Calculated properties

[DFT (PBEsol)] BaSrMo2O8 (space group Pm): average high-frequency dielectric constant = 3.602, long-wavelength index of refraction (isotropic average) = 1.898
[EV93] LaSeCl (space group Pnma): average high-frequency dielectric constant = 6.610, long-wavelength index of refraction (isotropic average) = 2.571
[DFT (PBEsol)] Rb₂FrI₂Br (space group Cm): average high-frequency dielectric constant = 2.849, long-wavelength index of refraction (isotropic average) = 1.688
[r2SCAN meta-GGA] TiRb₂Br₆ (space group I4/m), fixed Rb₂ZrBr₆ cell: average high-frequency dielectric constant = 3.449, long-wavelength index of refraction (isotropic average) = 1.857
[r2SCAN+D3(BJ)-ATM] TiNa₂Rb₂Se₄ (space group C222): average high-frequency dielectric constant = 3.568, long-wavelength index of refraction (isotropic average) = 1.889
[DFT (PBEsol)] ZnMg₅SSe₂Te₃ (space group Pm): average high-frequency dielectric constant = 5.687, long-wavelength index of refraction (isotropic average) = 2.385
[DFT-LDA] AgNa₃I₃Br (space group Pm3̄m): average high-frequency dielectric constant = 4.521, long-wavelength index of refraction (isotropic average) = 2.126, birefringence Δn (n_e − n_o) = 0.000
[DFT (PBEsol)] Ba₄Si₃GeO₁₂ (space group P1): average high-frequency dielectric constant = 3.132, long-wavelength index of refraction (isotropic average) = 1.770
[DFT (PBEsol)] SrCsAs (space group P4/nmm) (remark: doubtful): average high-frequency dielectric constant = 6.374, long-wavelength index of refraction (isotropic average) = 2.525
[DFT (PBEsol)] Al2PSb (space group Pmc21), -1.2% uniaxial strain along [001] (remark: doubtful): average high-frequency dielectric constant = 10.45, long-wavelength index of refraction (isotropic average) = 3.233
[r2SCAN meta-GGA] LiK2BiCl6 (space group R3), on the lattice of LiAg2BiCl6: average high-frequency dielectric constant = 3.245, long-wavelength index of refraction (isotropic average) = 1.801, birefringence Δn (n_e − n_o) = 0.015
[DFT (PBEsol)] Mg₃HgTe₄ (space group Amm2), under uniaxial strain of +2% in the [001] direction (remark: doubtful): average high-frequency dielectric constant = 7.358, long-wavelength index of refraction (isotropic average) = 2.712
[DFT (PBEsol)] Pb₃SnO₆ (space group R3): average high-frequency dielectric constant = 6.362, long-wavelength index of refraction (isotropic average) = 2.522
[DFT (PBEsol)] CdBeGeO₄ (space group I4̄): average high-frequency dielectric constant = 3.688, long-wavelength index of refraction (isotropic average) = 1.920, birefringence Δn (n_e − n_o) = -0.044
[DFT (PBEsol)] Rb₂K₂SeSO₆ (space group P3m1): average high-frequency dielectric constant = 2.601, long-wavelength index of refraction (isotropic average) = 1.613, birefringence Δn (n_e − n_o) = -0.040
[r2SCAN+D3(BJ)-ATM] CdBaOPo (space group P6₃mc), biaxially strained by +2.25% in the (101̄0) plane (remark: doubtful): average high-frequency dielectric constant = 6.446, long-wavelength index of refraction (isotropic average) = 2.539
[r2SCAN meta-GGA] NbAlO₄ (space group Cmmm): average high-frequency dielectric constant = 4.705, long-wavelength index of refraction (isotropic average) = 2.169
[r2SCAN meta-GGA] Hg₃Te₂Cl₂ (space group I2₁3): average high-frequency dielectric constant = 6.356, long-wavelength index of refraction (isotropic average) = 2.521, birefringence Δn (n_e − n_o) = 0.000 [lab value: refractive index 2.68 (at 700 nm, measured dispersion)]
[DFT (PBEsol)] Li3SbS4 (space group P-43m), +0.5% biaxial strain in the (001) plane (remark: doubtful): average high-frequency dielectric constant = 4.708, long-wavelength index of refraction (isotropic average) = 2.170
[DFT (PBEsol)] Bi₂Ca₂Ba (space group P3̄m1) (remark: doubtful): average high-frequency dielectric constant = 9.390, long-wavelength index of refraction (isotropic average) = 3.064
[DFT (PBEsol)] Al₂PdF₆ (space group Fm3̄m), fixed PdTl₂F₆ cell (remark: doubtful): average high-frequency dielectric constant = 3.702, long-wavelength index of refraction (isotropic average) = 1.924
[DFT (PBEsol)] Sr₂SiSe₅ (space group Cm) (remark: doubtful): average high-frequency dielectric constant = 7.275, long-wavelength index of refraction (isotropic average) = 2.697
[r2SCAN meta-GGA] KFrCl₂ (space group R3̄m): average high-frequency dielectric constant = 2.381, long-wavelength index of refraction (isotropic average) = 1.543, birefringence Δn (n_e − n_o) = 0.006
[r2SCAN meta-GGA] Rb2HfClBr5 (space group I4mm): average high-frequency dielectric constant = 3.087, long-wavelength index of refraction (isotropic average) = 1.757, birefringence Δn (n_e − n_o) = -0.025
[r2SCAN+D4] CdMg4O5 (space group I-4m2), +4.5% shear strain between [001] and [100]: average high-frequency dielectric constant = 3.253, long-wavelength index of refraction (isotropic average) = 1.804
[DFT-LDA] Ba₂HFBr₂ (space group P4̄m2): average high-frequency dielectric constant = 3.707, long-wavelength index of refraction (isotropic average) = 1.925, birefringence Δn (n_e − n_o) = -0.005
[DFT-LDA] MgTe (space group F4̄3m), [001], [110] shear strain component = +2.25%: average high-frequency dielectric constant = 5.659, long-wavelength index of refraction (isotropic average) = 2.379
[DFT (PBEsol)] Na₃PSe₄ (space group Pmn2₁): average high-frequency dielectric constant = 4.037, long-wavelength index of refraction (isotropic average) = 2.009
[DFT (PBEsol)] alpha-cristobalite SiO₂: average high-frequency dielectric constant = 2.271, long-wavelength index of refraction (isotropic average) = 1.507, birefringence Δn (n_e − n_o) = -0.004 [lab value: electronic permittivity 2.2 (along c), refractive index 1.484 (α-cristobalite, at 589.2 nm), size of the birefringence 0.003 (β-cristobalite (low), at 589 nm)]
[DFT (PBEsol)] AlGaAs₂ (space group Pmm2) (remark: doubtful): average high-frequency dielectric constant = 11.40, long-wavelength index of refraction (isotropic average) = 3.377
[r2SCAN+D3(BJ)-ATM] CsHSe (space group P21/m): average high-frequency dielectric constant = 2.847, long-wavelength index of refraction (isotropic average) = 1.687
[r2SCAN meta-GGA] Mg₃SrBaO₅ (space group Imm2): average high-frequency dielectric constant = 3.575, long-wavelength index of refraction (isotropic average) = 1.891